ordered Si0.5Ge0.5O2 (P1, #1), under biaxial strain of +1% in the (100) plane by GGA-PBEsol -> E(ε) − E(0) 0.616 meV per atom, average in-plane normal stress (+ tensile, − compressive) 0.732 GPa
ordered BeGeP0.5As1.5 (C2, #5) by PBEsol+D3(BJ) -> directional harmonic mean hole mass ⟨1/mh*⟩⁻¹ 0.215 m0
MgPdAu6 (I4/mmm, #139) by EAM (force field) -> K0 146 GPa
ScPd6Sb (P4/mmm, #123) by GGA-PBEsol -> electrical resistivity at 300 K 26 μΩ-cm
Al2PTaO8 (Cmmm) by r²SCAN (remark: doubtful: two programs disagree under PBEsol; without LO-TO splitting) -> highest optical phonon frequency at Γ 941 cm-1
K2NiF4-type Ba2ZrO4, external pressure of 9 GPa by GGA-PBEsol (remark: without LO-TO splitting) -> highest optical phonon frequency at Γ 597 cm-1
Ge2BiSbSe5 (Cm), +1% uniaxial strain along [100], other dimensions held by r²SCAN (remark: without LO-TO splitting) -> highest optical phonon frequency at Γ 209 cm-1
WMoSn (I4/mmm, #139), under biaxial strain of -0.5% in the (001) plane by GGA-PBEsol -> wavenumber of the lowest-lying optical phonon at the Brillouin zone centre (negative if imaginary) 63.47 cm-1
SrPdP (I4_1md, #109), ε_[100] = -0.5%, uniaxial by HSE12 -> near-Fermi-level density of states (DOS, window half-width ≈ 0.2 eV) 0.317 states/eV per atom, E(ε) − E(0) 0.179 meV per atom, uniaxial tensile stress (negative in compression) -0.471 GPa
Au2Al (Cmc2_1, #36) by WC -> calculated electronic band gap 0.0 eV; vs expt.: Au2Al (phase not stated): band gap 0 eV (metallic, no gap)
In3TeIS (P3m1, #156) by r²SCAN -> volume 31 A^3/atom
3R-molybdenum disulfide by LDA (VWN) -> calculated Eg (direct) 1.692 eV
SnSi2Ge3 (Cm, #8), under biaxial strain of -2% in the (001) plane by GFN1-xTB (tight binding) -> wavenumber of the lowest-lying optical phonon at the Brillouin zone centre (negative if imaginary) 45.74 cm-1
BiAlO2S (P4mm) by BEEF-vdW -> K0 106 GPa
Ga3BSb4 (P-4m2, #115) by HSE06 (remark: without LO-TO splitting) -> highest optical phonon frequency at Γ 513 cm-1
AgIn5S4Se4 (P-42m, #111) by r²SCAN -> directional harmonic mean hole mass ⟨1/mh*⟩⁻¹ 0.976 m0
SrCa2F6 (P-31m), +1.6% biaxial strain in the (0001) plane by HISS -> calculated Eg (direct) 9.817 eV, E(ε) − E(0) 1.958 meV per atom, average in-plane normal stress (+ tensile, − compressive) 1.175 GPa
Ga3InAsSb2P (Pm) by HSE06 -> calculated Eg (direct) 0.638 eV
YHAt2 (P6_3/mmc, #194) by rVV10 -> volume 29 A^3/atom
MgTe (R-3m) by r²SCAN+D4 -> volume 33 A^3/atom; vs expt.: MgTe (P63mc): volume 32.42 Å³/atom (diffraction)
YSc2InN4 (I4/mmm) by PET-MAD-S 1.6 (machine-learned potential) -> elastic stiffness coefficient c44 127.5 GPa, VRH Poisson's ratio 0.225, speed of sound (longitudinal, polycrystalline) 7.738 km s⁻¹, vt (polycrystal) 4.608 km s⁻¹, Debye temperature (elastic) 653.0 K
PbZnSe2 (I-42d, #122) by MS2 (remark: doubtful: it includes the strain energy of another functional's geometry) -> ΔEf -0.4 eV per atom
HgSiPH (P3m1) by r²SCAN+rVV10 -> calculated electronic band gap 1.3 eV
Mg2ZnCdS4 (I-4) by MACE-MPA-0 (machine-learned potential) -> K0 58 GPa
Nb3Mo4Cu (I4/mmm, #139) by HSE06 -> K0 220 GPa
ordered Mg0.5Hg0.5Se0.75Te0.25 (P3m1, #156), under biaxial strain of -1% in the (0001) plane by evGW@r²SCAN -> calculated electronic band gap 0.9 eV
WZrSi2 (P21/m) by HSE12s -> volume 16 A^3/atom
In2GaAl3P6 (P31m, #157) by LDA -> calculated electronic band gap 1.4 eV
LaHCl2 (R3m, #160) by r²SCAN+D3(BJ) -> volume 23 A^3/atom
Nb4MoC2N3 (P-6m2) by GGA-PBEsol (remark: without LO-TO splitting) -> highest optical phonon frequency at Γ 710 cm-1
InTlSe2 (R3m, #160) by GGA-PBEsol (remark: without LO-TO splitting) -> highest optical phonon frequency at Γ 160 cm-1
SrCaTe6 (P-4) by PET-OMat-S (machine-learned potential) (remark: without LO-TO splitting) -> highest optical phonon frequency at Γ 155 cm-1